Crystal & Space group & System & expt. & Functional & Remark & Result \\
\hline
(0 0 1) CoB surface & Pnma & film 7.8 angstroms in thickness & - & DFT (PBE) & doubtful: it includes the strain energy of another functional's geometry & surface energy 3.10 J/m2 \\
Cu₂H & C2/m & neutral missing Cu atom (VCu), 36-atom supercell & - & DFT (r2SCAN) & - & mean outward shift of the defect site's first shell of neighbours 0.037 Å; largest shift of a host atom 0.221 Å \\
TiS₂ & P3̄m1 & two-dimensional crystal, 3 monolayers & - & DFT (r2SCAN) & doubtful & density of states within about 0.2 eV of the Fermi level 0.074 states/eV per atom \\
(1 1 0) NbTiSi₄ surface & F222 & film 8.3 angstroms in thickness & - & DFT (PBEsol) & - & surface energy 2.66 J/m2 \\
MoGeSi & I4mm & - & - & DFT (PBE) & - & density of states within about 0.2 eV of the Fermi level 0.139 states/eV per atom; shear modulus (Hill average) 149.5 GPa; Young's modulus (Hill average) 351.7 GPa; elastic constant C11 337.6 GPa; elastic constant C12 112.7 GPa; elastic constant C13 86.12 GPa \\
TaNbAl6 & P4/mmm & W substituting for Nb, 1 in 4 & - & PET-OMat-S (machine-learned potential) & - & substitution energy 1.09 eV \\
Zr₂HfS₃ & R32 & - & - & MACE-MPA-0 (machine-learned potential) & - & formation energy -1.54 eV/atom \\
(1 1 0) PbTlI₃ surface & Cmcm & film 4.4 angstroms in thickness & - & DFT (PBEsol) & - & electron affinity 4.38 eV \\
BeGeAs2 & R3m & (11-20) surface, 3.8 Å film & - & DFT (PBEsol) & - & ionization energy 5.35 eV \\
W₃Ge₂Si₄ & Fmm2 & - & - & DFT (PBEsol) & - & volume 13.9 Å³/atom \\
MgY2 & R32 & - & - & r2SCAN+rVV10 & - & density of states within about 0.4 eV of the Fermi level 1.215 states/eV per atom \\
RuZrBa₂O₆ & P4/mmm & Sr on the Ba site (SrBa), sublattice concentration 1/8 & - & r2SCAN+rVV10 & doubtful: it includes the strain energy of another functional's geometry & substitution energy 0.20 eV \\
L10 CuNi & - & - & - & DFT (PBEsol) & - & mean Fermi velocity 2.836 10⁵ m/s \\
(1 1 0) W₃Ta surface & Fm3̄m & film 4.5 angstroms in thickness & - & DFT (LDA) & - & work function 4.79 eV \\
CdMgSe₂ & I4̄2d & neutral Mg on the Cd site (MgCd), 32-atom simulation cell, with respect to the elemental phases & - & DFT (PBE) & doubtful: it includes the strain energy of another functional's geometry & formation energy -1.31 eV \\
MoNbZr₂N₄ & Pmm2 & - & - & DFT (LDA) & - & lattice constant a 3.003 Å; lattice constant b 5.464 Å; lattice constant c 5.212 Å \\
MoW3Ge4Si4 & I4mm & In substituting for Si (next to 5 Ge, 1 Mo and 4 W), 25% In & - & DFT (PBEsol) & - & density of states within about 0.4 eV of the Fermi level 0.269 states/eV per atom \\
(1 0 0) In₂O₃ surface & C2/m & film 11.6 angstroms in thickness & - & DFT (r2SCAN) & - & mean distance to the nearest neighbour 2.089 Å; distance between the film's outermost nuclei 10.26 Å; shortest distance between two atoms 2.049 Å \\
(112̄0) ZnHgSe₂ surface & P3m1 & film 8.3 angstroms in thickness & - & DFT (PBEsol) & - & surface energy 0.19 J/m2 \\
alpha-GeS & - & - & band gap 1.56 eV (orthorhombic layered alpha-GeS, 300 K, optical absorption) & optB88-vdW & - & theoretical widest gap near the Fermi level 0.930 eV; theoretical gap between filled and empty levels 0.930 eV \\
Ti₂Y₂GeSi & P4mm & - & - & rev-vdW-DF2 & - & density of states within about 0.4 eV of the Fermi level 1.052 states/eV per atom \\
(112̄0) HgCdAsI surface & R3m & film 9.2 angstroms in thickness & - & PET-OMAD-S (machine-learned potential) & - & surface energy 0.16 J/m2 \\
Zr₂HfSSe₅ & Cm & - & - & PET-OMAD-S+D3(BJ) (machine-learned potential) & - & bulk modulus 44 GPa \\
YGa3 & P63/mmc & (0001) surface, 6.8 Å film & - & DFT (PBEsol) & - & work function 3.60 eV \\
WMoS2Se2 & Cm & - & - & PBE+D3(BJ) & - & hole mass (harmonic mean over directions) 0.767 m_e \\
(112̄0) Hg₂CdSTe₂ surface & P3m1 & film 6.8 angstroms in thickness & - & DFT (PBE) & - & ionization energy 5.26 eV \\
AlGaN₂ & P3m1 & - & - & DFT (PBEsol) & - & lattice constant a 3.146 Å; lattice constant c 5.096 Å; density 4.742 g/cm³; mean distance to the nearest neighbour 1.909 Å; shortest distance between two atoms 1.898 Å \\
cubic ReO3 & Pm-3m & - & a = 3.747 Å (X-ray powder diffraction) & DFT (r2SCAN) & - & lattice constant a 3.746 Å \\
PtSn₂S₄Se₂ & P3̄m1 & P on the S site (PS) (next to 3 Sn), sublattice concentration 1/16 & - & SevenNet-l3i5 (machine-learned potential) & doubtful: it includes the strain energy of another functional's geometry & substitution energy 1.65 eV \\
TiHfSrBaO₆ & Pmmm & - & - & MACE-MPA-0+D3(BJ) (machine-learned potential) & - & elastic Debye temperature 540.3 K \\
Co3Sn2S2 & R-3m & Al substituting for Sn (6-fold site), 1 in 8 & - & DFT (PBEsol) & - & lattice constant a 5.256 Å; lattice constant c 12.95 Å; mean distance from the doped site to its 6 nearest neighbours 2.613 Å; change in volume per atom -1.559 % \\
Ge₃CSi₄O₁₆ & C2 & - & - & DFT (PBE) & - & mean electron effective mass 0.59 m_e \\